PBEsol run on GaAs (gallium arsenide) finished: shear modulus (VRH average) = 41.69 GPa, E_VRH = 104.5 GPa, E − E_WZ = -11.62 meV per atom, VRH Poisson's ratio = 0.254, Vickers hardness (empirical model) = 6.295 GPa [measured: shear modulus = 46.6 GPa, Young's modulus = 120 GPa (zincblende), Poisson's ratio = 0.29 (sphalerite), Knoop hardness = 750 kgf/mm² (50 g load)]
PET-OMAD-S (machine-learned potential) run on InGaAlP₃ [Imm2] finished: shear modulus (VRH average) = 36.39 GPa, E_VRH = 93.89 GPa, VRH Poisson's ratio = 0.290, Vickers hardness (empirical model) = 5.495 GPa, longitudinal wave velocity of the polycrystalline aggregate = 5.655 km/s, polycrystalline transverse sound velocity = 3.075 km/s
MACE-MPA-0 (machine-learned potential) run on Si₃N₂O₃ [Cmc2₁] finished: shear modulus (VRH average) = 101.3 GPa, E_VRH = 265.7 GPa, VRH Poisson's ratio = 0.311, longitudinal wave velocity of the polycrystalline aggregate = 10.22 km/s, polycrystalline transverse sound velocity = 5.354 km/s, Debye temperature (elastic) = 844.5 K
SevenNet-0 (machine-learned potential) run on Cs₂AuCuO₂ [C2/m] finished: shear modulus (VRH average) = 6.78 GPa, E_VRH = 17.82 GPa, VRH Poisson's ratio = 0.314, longitudinal wave velocity of the polycrystalline aggregate = 2.171 km/s, polycrystalline transverse sound velocity = 1.132 km/s, Debye temperature (elastic) = 122.5 K
PET-OMat-S (machine-learned potential) run on Y2Lu5GaN8 [P4/mmm] finished: shear modulus (VRH average) = 123.5 GPa, E_VRH = 295.6 GPa, single-crystal elastic constant C11 = 323.7 GPa, single-crystal elastic constant C12 = 73.84 GPa, single-crystal elastic constant C13 = 84.57 GPa, single-crystal elastic constant C33 = 330.4 GPa
rigid-ion Morse (force field) run on SnSiO₄ [P-3m1] finished: shear modulus (VRH average) = 26.78 GPa, E_VRH = 73.23 GPa, single-crystal elastic constant C11 = 120.9 GPa, single-crystal elastic constant C12 = 64.16 GPa, single-crystal elastic constant C13 = 70.31 GPa, single-crystal elastic constant C33 = 201.4 GPa
CHGNet 0.3.0 (machine-learned potential) run on Cs2PtAuF6 [Fm-3m] finished: shear modulus (VRH average) = 1.98 GPa, E_VRH = 5.85 GPa, single-crystal elastic constant C11 = 41.69 GPa, single-crystal elastic constant C12 = 40.97 GPa, single-crystal elastic constant C44 = 5.01 GPa, VRH Poisson's ratio = 0.476
PET-OMAD-S (machine-learned potential) run on YInN₂ [P2₁/m] finished: shear modulus (VRH average) = 96.67 GPa, E_VRH = 242.4 GPa, max. Γ phonon freq. (computed cell) = 560.6 cm^-1, energy difference ΔE with respect to the Cmmm ordered configuration = 4.445 meV per atom, VRH Poisson's ratio = 0.254, longitudinal wave velocity of the polycrystalline aggregate = 6.409 km/s
PET-OMat-S (machine-learned potential) run on TiTaPt₂Si₄ [P2/m] finished: shear modulus (VRH average) = 72.49 GPa, E_VRH = 188.8 GPa
SevenNet-l3i5 (machine-learned potential) run on W₂MoN₃ [P-6m2] finished: shear modulus (VRH average) = 98.71 GPa, E_VRH = 272.4 GPa, single-crystal elastic constant C11 = 521.1 GPa, single-crystal elastic constant C12 = 300.4 GPa, single-crystal elastic constant C13 = 282.7 GPa, single-crystal elastic constant C33 = 625.5 GPa
PBEsol run on NaSbTe2 [R-3m] finished: shear modulus (VRH average) = 17.57 GPa, E_VRH = 44.35 GPa, total-energy difference E − E_P3m1 = -166.1 meV per atom, VRH Poisson's ratio = 0.262, longitudinal wave velocity of the polycrystalline aggregate = 3.183 km/s
PET-OMAD-S (machine-learned potential) run on NbC [P63/mmc] finished: shear modulus (VRH average) = 148.1 GPa, E_VRH = 378.7 GPa, single-crystal elastic constant C11 = 508.8 GPa, single-crystal elastic constant C12 = 165.8 GPa, single-crystal elastic constant C13 = 162.3 GPa, single-crystal elastic constant C33 = 567.5 GPa [measured: NbC (B1, Fm-3m): shear modulus = 188 GPa (300 K); NbC (Fm-3m): Young's modulus = 580 GPa]